Computed values

TPSS predicts that wurtzite CuCl in P6_3mc has a me* of 0.25 m₀. In experiments on CuCl (F-43m), the electron mass is 0.5 m_e (quoted handbook value).

DFT (PBE) predicts that antifluorite Rb2S in Fm-3m has a me* of 0.34 m₀.